Calculated properties

Compound	Symmetry	Case	Functional	Remark	Result	measured
CePd2In	No. 225	-	AM05	-	volume 19.6 Å3/atom	CePd2In (P63/mmc): volume 21.32 Å³/atom (diffraction)
beta-TeO2	Pbca	at 4 GPa	r2SCAN+D3(BJ)	-	computed bandgap energy 2.56 eV	TeO2 (Pbca) at ambient pressure: optical gap 3.7 eV (optical absorption)
Ag2ZnAlTe4	No. 42	-	DFT (PBEsol)	-	electronic DOS in a window of about ±0.4 eV centered on the Fermi energy 0.414 states/eV per atom; total-energy difference E − E(ordered I-4) -0.946 meV per atom	-
Y3ScO6	No. 148	-	PET-OMAD-S (machine-learned potential)	-	volume 13.8 Å3/atom	-
Sc4PdPtAl2	No. 25	cell parameters taken from Y4PdPtAl2	r2SCAN meta-GGA	-	electronic DOS in a window of about ±0.2 eV centered on the Fermi energy 0.982 states/eV per atom	-
CaNb2S6	No. 12	-	MACE-MPA-0 (machine-learned potential)	without LO-TO splitting	highest Γ-point phonon frequency 408 cm^-1	-
Ga4SnSb2Te	No. 42	+1.6% isotropic strain within the (001) plane	HSE06 hybrid DFT	-	volume 30.0 Å3/atom	-
Nb3CoNi2Si3	No. 156	-1% isotropic strain within the (0001) plane	LAK	-	computed bandgap energy 0.00 eV	-
RbMoO3Cl	No. 11	-	MACE-MPA-0 (machine-learned potential)	-	VRH shear modulus G 7.41 GPa; aggregate Young's modulus Y (VRH) 20.01 GPa; Hill-averaged Poisson ratio 0.350; isotropic aggregate VP 3.256 km s⁻¹; isotropic aggregate VS 1.562 km s⁻¹; elastic-constant Debye temperature TD 180.9 K	-
half-Heusler NbIrGe	No. 216	-	r2SCAN meta-GGA	-	effective mass of electrons 0.25 m₀	-
Ni3Cd	No. 139	cell parameters taken from Ni3Ga	r2SCAN+SOC	-	computed bandgap energy 0.00 eV	-
Mo2Ru3	No. 156	-	r2SCAN meta-GGA	-	cell length a 2.745 Å; c 22.09 Å; density 11.40 g/cm^3; mean nearest-neighbour distance 2.682 Å; shortest bond length from Ru to its first coordination sphere 2.648 Å; largest Ru–ligand distance in the first coordination shell 2.745 Å	-
K2VCl5Br	No. 107	-	r2SCAN meta-GGA	-	volume 26.4 Å3/atom	-
TaPt2Al3	P4/mmm	-	PET-OMat-S (machine-learned potential)	-	wavenumber of the lowest-lying optical phonon at the Brillouin zone centre (negative if imaginary) 50.90 cm^-1	-
Mg2IrZnO6	No. 146	-	MS1	doubtful: it includes the strain energy of another functional's geometry	ΔEf -1.61 eV atom⁻¹	-
Zr6Ge2N	No. 162	+1% isotropic strain within the (11-20) plane	HISS	-	volume 20.5 Å3/atom	-
B20 ruthenium monosilicide	-	-	HSE06 hybrid DFT	-	volume 12.8 Å3/atom	-
V2MoO8	No. 12	-	LAK	doubtful: it includes the strain energy of another functional's geometry	ΔEf -2.34 eV atom⁻¹	-
Zr3Ru3GeSi2	No. 189	-	SevenNet-0 (machine-learned potential)	without LO-TO splitting	highest Γ-point phonon frequency 321 cm^-1	-
AlPGeS	P3m1	-	LDA+SOC	-	harmonic average of the effective mass of holes over crystal directions 0.456 m₀	-
V2SnS4Se2	P3m1	-	DFT-LDA	doubtful: it includes the strain energy of another functional's geometry	ΔEf -0.61 eV atom⁻¹	-
MgAl2P2	No. 194	-	PBEsol+D3	-	elastic tensor component C44 36.08 GPa; Hill-averaged Poisson ratio 0.250; isotropic aggregate VP 7.560 km s⁻¹; isotropic aggregate VS 4.366 km s⁻¹; elastic-constant Debye temperature TD 540.6 K	-
SrZrFe4Ge4	No. 12	FM state	DFT (PBEsol)	-	net spin moment 0.71 Bohr magnetons per atom	-
Nb3WTe2S2Se4	No. 6	-	r2SCAN+rVV10	-	ΔEf -0.83 eV atom⁻¹	-
LiSc2OsO6	No. 14	+0.5% isotropic strain within the (001) plane	HSE06 hybrid DFT	-	maximum site-projected spin moment 2.201 μ_B	-
Ag4TeO4S	No. 198	at 20 gigapascals	PET-OMat-S (machine-learned potential)	-	volume 13.8 Å3/atom	-
LaAg5	F-43m	-	DFT (PBEsol)	-	ΔEf -0.19 eV atom⁻¹	-
PbGe2Si5	No. 25	uniaxial [001] strain of -1.2%	PET-OMAD-S (machine-learned potential)	-	volume 22.6 Å3/atom	-
ordered Cd2Ge0.5Si0.5O4	No. 10	-	r2SCAN meta-GGA	-	ΔEf -1.70 eV atom⁻¹	-
Zr3Co2Cu3	No. 189	-	LAK	-	electronic DOS in a window of about ±0.2 eV centered on the Fermi energy 0.840 states/eV per atom	-
ZrNi4S4	No. 121	-	DFT (PBEsol)	-	volume 16.2 Å3/atom	-
cesium cyanide (CsCN)	No. 59	-	r2SCAN meta-GGA	without LO-TO splitting	highest Γ-point phonon frequency 2133 cm^-1	-